Computed values

RuIn2 [I4/mcm], cell parameters taken from RuSn2 | vdW-DF-cx | electronic density of states near the Fermi level (within about 0.4 eV) 0.724 states/eV per atom
Pd2AuAgSn4 [P-3m1] | DFT-r2SCAN | B_0 94 GPa
NpAl3 [Pm-3m] | DFT-HSE06 (remark: not the ground state; doubtful; without LO-TO splitting) | highest phonon wavenumber at q = 0 (without LO–TO splitting) 276 cm⁻¹
Rh2Ni [C2/m], on the lattice of Co2Ni | DFT-PBEsol | magnetic moment per atom 0.06 μB per atom
Co2CuPtTi2Si6 [Pm], cell parameters taken from Co2CuPtNi2Si6 | DFT-r2SCAN | mean nearest-neighbour distance 2.287 Å | avg. NN distance at the Ti site (8 neighbors) 2.624 Å
La6GeBi2 [Amm2] | DFT-r2SCAN | heat of formation -0.82 eV/atom
AuAg [I41/amd], I41/amd before relaxation | EAM (force field) | Voigt–Reuss–Hill shear modulus 34.00 GPa | polycrystalline Young's modulus (Hill) 94.33 GPa | C11 159.8 GPa | C12 123.8 GPa | C13 129.3 GPa | C33 171.2 GPa
C6H6N4O2 [P-1], biaxial ε_∥ = +3%, (001) plane | rVV10 | volume per atom 9.3 Å³ per atom; vs experiment: unstrained C6H6N4O2 (P-1): volume 9.31 Å³/atom (153 K, diffraction)